Crystal & Symmetry & Case & Functional & Remark & Result & experiment \\
\hline
TiTaGe2Si2 & F222 & (110) surface, 6.3 Å film & DFT-PBEsol & - & mean density of states in a window of roughly ±0.2 eV centred on EF 0.524 states/eV per atom & - \\
MgHg4S5 & R3m & (11-20) surface, 4.2 Å thin film & DFT-PBE & - & E_surf 0.17 J/m2 & - \\
Ge3Sn3N8 & Pm & - & PET-OMat-S (machine-learned potential) & - & maximum zone-centre phonon frequency ω_max of the modelled cell 826.7 cm-1 & - \\
BiCuSeO & P4/nmm & neutral Bi-on-Cu antisite, 32-atom cell & DFT-r2SCAN & - & calculated max. energy gap near EF 0.631 eV; calculated ε(lowest unoccupied) − ε(highest occupied) 0.000 eV & undoped BiCuSeO (tetragonal ZrSiCuAs-type, P4/nmm): band gap = 0.84 eV (powder, UV-Vis-NIR diffuse reflectance) \\
AlGaPAs & Pmm2 & - & DFT-PBEsol & - & cell parameter a 3.932 Å; unit-cell edge length b 3.935 Å; c-axis length 5.560 Å & - \\
ZrSn3Si4S2O14 & Pm & - & DFT (LDA) & - & mean atomic volume 12.3 Å³/atom & - \\
B4Sb3P & P-43m & - & PET-MAD-S 1.6+D3(BJ) (machine-learned potential) & - & mean atomic volume 16.0 Å³/atom & - \\
AgBiOCl2 & Cmcm & 2D sheet, 2-layer & DFT (LDA) & doubtful: the cells may differ in a second way, such as a distortion that only some of them made, so their differences needn't come from the stated change & EA 4.06 eV & - \\
HfZr2N3 & P-3m1 & (10-10) surface, 8.3 Å thin film & PET-OMat-S (machine-learned potential) & - & E_surf 2.29 J/m2 & - \\
Ti5SiN8 & I-4 & neutral H interstitial, 28-atom cell & DFT-PBE & doubtful & total spin moment ms of the cell 0.338 Bohr magnetons; largest local spin magnetic moment μ_spin 0.048 Bohr magnetons & - \\
r-BN & R3m & 2D sheet, layer number N = 1 & non-SCC DFTB+LJ (tight binding) & - & CBM effective mass 0.53 m_0 & - \\
ζ-Nb2O5 & - & neutral oxygen vacancy (next to 3 Nb), simulation box of 28 atoms & DFT-PBE & - & calculated max. energy gap near EF 2.177 eV; calculated ε(lowest unoccupied) − ε(highest occupied) 0.198 eV & undoped Nb2O5 (phase not stated): band gap = 3.4 eV (approximate) \\
HfTi2N3 & P2/m & - & DFT-PBEsol & - & calculated density 8.694 g cm⁻³; mean nearest-neighbor separation 2.138 Å; cell parameter a 5.290 Å; unit-cell edge length b 3.057 Å; c-axis length 7.469 Å; cell angle beta (conventional cell) 90.08 ° & - \\
cubic Co3O4 & - & magnesium substituting for cobalt (4-fold site), 1 out of 12 & DFT-PBEsol & - & total spin moment ms of the cell 3.002 Bohr magnetons; largest local spin magnetic moment μ_spin 2.217 Bohr magnetons & - \\
Ni3IrGe2Si2 & I4mm & (100) surface, 6.9 Å thin film & DFT-PBE & - & mean nearest-neighbor separation 2.385 Å; extent of the slab's atomic coordinates along the surface normal 4.889 Å; shortest nearest-neighbor distance 2.310 Å & - \\
BiTaN2S & P-6m2 & Pb substituting for Bi, 25% Pb & DFT-PBEsol & - & mean density of states in a window of roughly ±0.4 eV centred on EF 0.246 states/eV per atom & - \\